Simulation summary

Task: estimate the MACE-MPA-0 (machine-learned potential) result for FeCo5Al4 (space group P4/mmm) (at 5 GPa).
Answer: volume per atom 11 Å³ per atom

Q: What does PET-OMat-S (machine-learned potential) give for H6NiO3F3 (space group No. 160)?
A: The volume per atom is 9 Å³ per atom.

Q: What does r²SCAN give for Zn3Mg3S5Se (space group No. 1) (-2.4% axial strain in the [100] direction)?
A: The volume per atom is 21 Å³ per atom.

Task: estimate the r²SCAN result for hexagonal lithium peroxide (+1.5% axial strain in the [1-100] direction).
Answer: volume per atom 8 Å³ per atom
Experiment gives unstrained LiO (P63/mmc) a volume of 8.37 Å³/atom (diffraction).

Q: What does DFT-LDA give for sodium chromate (Na2CrO4) (space group No. 148) ((0001) plane strained biaxially by -1%)?
A: The volume per atom is 14 Å³ per atom.
Experiment gives unstrained Na2CrO4 (Cmcm) a volume of 13.84 Å³/atom (diffraction).

Task: estimate the rVV10 result for carbon diselenide (CSe2) (space group No. 62) (under 8 GPa).
Answer: volume per atom 20 Å³ per atom

Q: What does r²SCAN give for orthorhombic tungsten monoboride ((001) plane strained biaxially by +2.4%)?
A: The volume per atom is 11 Å³ per atom.
In experiments on unstrained WB (I41/amd), the volume is 10.27 Å³/atom (diffraction).

Task: estimate the GGA-PBEsol result for CoInS2 (space group No. 194).
Answer: volume per atom 18 Å³ per atom

Q: What does PET-MAD-S 1.6 (machine-learned potential) give for Ta3Hg (space group Pm-3n)?
A: The volume per atom is 18 Å³ per atom.

Task: estimate the GGA-PBEsol result for CuMn2Ge (space group No. 123) (parallel spins).
Answer: volume per atom 12 Å³ per atom

Q: What does GGA-PBEsol give for Ir2MnTa (space group No. 123) (parallel spins)?
A: The volume per atom is 14 Å³ per atom.

Task: estimate the vdW-DF-C09 result for Li2BaAsP (space group I4mm).
Answer: volume per atom 21 Å³ per atom

Task: estimate the EAM (force field) result for Pd3Co4 (space group No. 139).
Answer: volume per atom 13 Å³ per atom

Task: estimate the GGA-PBEsol result for Hf2B3C (space group No. 44) (-1% axial strain in the [010] direction).
Answer: volume per atom 9 Å³ per atom

Task: estimate the SevenNet-0+D3(BJ) (machine-learned potential) result for ScSiTe3 (space group No. 148).
Answer: volume per atom 28 Å³ per atom

Q: What does SCAN give for Zr2PbBaO6 (space group No. 38)?
A: The volume per atom is 15 Å³ per atom.

Q: What does GGA-PBEsol give for Mg5TeSe4 (space group No. 71) ((100) plane strained biaxially by +2%)?
A: The volume per atom is 22 Å³ per atom.

Q: What does GFN1-xTB (tight binding) give for W8Nb (space group No. 139)?
A: The volume per atom is 17 Å³ per atom.

Task: estimate the GGA-PBEsol result for Sc5Ge3 (space group No. 193) (+1.6% axial strain in the [1-100] direction).
Answer: volume per atom 20 Å³ per atom

Task: estimate the r²SCAN result for Ta2Ca3O3Te4 (space group No. 173).
Answer: volume per atom 23 Å³ per atom

Task: estimate the r²SCAN result for Zn2Pb4MgTe7 (space group No. 44).
Answer: volume per atom 39 Å³ per atom

Task: estimate the Stillinger-Weber (force field) result for Zn7S3Se4 (space group Imm2) (+1% biaxial strain in the (001) plane).
Answer: volume per atom 22 Å³ per atom

Task: estimate the rev-vdW-DF2 result for F (space group Fmmm).
Answer: volume per atom 14 Å³ per atom

Task: estimate the CHGNet 0.3.0 (machine-learned potential) result for IrNbPb2O6 (space group No. 225).
Answer: volume per atom 13 Å³ per atom